Calculated properties

formula	symmetry	theory	result	experimental value
monoclinic Ho₂OsGe₂	C2/m	r²SCAN	atomic volume 20.3 Å³ per atom	-
12R-PbI₂	-	r2SCAN+rVV10	atomic volume 42.4 Å³ per atom	volume = 41.84 Å³/atom (diffraction)
tetragonal Li₂MgSnS₄	I4̄	r²SCAN	total magnetic moment per atom 0.00 μ_B/atom	-
LiGdBi	Pnma	PBEsol with Hubbard-I f levels	theoretical electronic gap Eg in the Hubbard-I treatment, where it is closed or a 4f state defines it 0.0 eV	-